Computed values

According to PET-OMat-S (machine-learned potential), an ultrathin sheet of WTe2 (remark: without LO-TO splitting) has a maximum zone-center phonon frequency (no LO-TO splitting) of 242 cm^-1. At the MACE-MPA-0+D3(BJ) (machine-learned potential) level, hexagonal K3Mo2Cl9 in P63/mmc (remark: without LO-TO splitting) shows a maximum zone-center phonon frequency (no LO-TO splitting) of 347 cm^-1. At the DFT (PBEsol) level, vacancy-ordered double perovskite Cs2TeCl6 (remark: without LO-TO splitting) shows a maximum zone-center phonon frequency (no LO-TO splitting) of 281 cm^-1. When Cs2TeCl6 (Fm-3m) is measured, the highest zone-centre phonon is 289 cm⁻¹ (single crystal, Raman). At the PET-OMAD-S+D3(BJ) (machine-learned potential) level, rhombohedral ordered InSe0.5S0.5 in R3m (+1.5% (0001) biaxial strain) (remark: without LO-TO splitting) shows a maximum zone-center phonon frequency (no LO-TO splitting) of 259 cm^-1. According to MACE-MPA-0 (machine-learned potential), trigonal In2ZnSnO4 in P-3m1 (remark: doubtful: it relaxed to a cell whose proportions differ from the given one's by over 8%; without LO-TO splitting) has a maximum zone-center phonon frequency (no LO-TO splitting) of 554 cm^-1. According to vdW-DF-cx, 1T-PtSe2 in P-3m1 (-1% biaxial strain in the (0001) plane) (remark: without LO-TO splitting) has a maximum zone-center phonon frequency (no LO-TO splitting) of 225 cm^-1. According to DFT (PBE), InAl2P3 in P3m1 (+2% uniaxial strain along [1-100], other dimensions held) (remark: without LO-TO splitting) has a maximum zone-center phonon frequency (no LO-TO splitting) of 421 cm^-1. At the PET-OMAD-S (machine-learned potential) level, tetragonal RuPt in P4/mmm (remark: without LO-TO splitting) shows a maximum zone-center phonon frequency (no LO-TO splitting) of 206 cm^-1. According to r2SCAN+rVV10, tetragonal Bi2Pd (remark: without LO-TO splitting) has a maximum zone-center phonon frequency (no LO-TO splitting) of 99 cm^-1. At the CHGNet 0.3.0 (machine-learned potential) level, β-Si3N4 in P63/m (-2% [1-100] uniaxial strain) (remark: without LO-TO splitting) shows a maximum zone-center phonon frequency (no LO-TO splitting) of 951 cm^-1. Measurements on unstrained Si3N4 (P63/m) find a highest zone-centre phonon of 1047 cm⁻¹ (Raman). According to PET-OMat-S (machine-learned potential), tetragonal NdBC in I4mm (remark: without LO-TO splitting) has a maximum zone-center phonon frequency (no LO-TO splitting) of 1433 cm^-1. According to MACE-MPA-0 (machine-learned potential), rhombohedral ordered GdGa0.5Al0.5O3 in R-3 (remark: without LO-TO splitting) has a maximum zone-center phonon frequency (no LO-TO splitting) of 713 cm^-1. According to EAM (force field), orthorhombic MgAgCu in Imma (remark: without LO-TO splitting) has a maximum zone-center phonon frequency (no LO-TO splitting) of 254 cm^-1. According to EAM (force field), cubic CoAl3 in Pm-3m (+2.4% [111] uniaxial strain) (remark: without LO-TO splitting) has a maximum zone-center phonon frequency (no LO-TO splitting) of 386 cm^-1. According to AM05, cubic Li2S (+2% (001) biaxial strain) (remark: without LO-TO splitting) has a maximum zone-center phonon frequency (no LO-TO splitting) of 379 cm^-1. As measured, unstrained Li2S (Fm-3m) has a highest zone-centre phonon of 373 cm⁻¹ (powder, Raman spectroscopy). According to DFT (PBE), δ-TiH2 in Fm-3m (at 6 GPa) (remark: without LO-TO splitting) has a maximum zone-center phonon frequency (no LO-TO splitting) of 1338 cm^-1.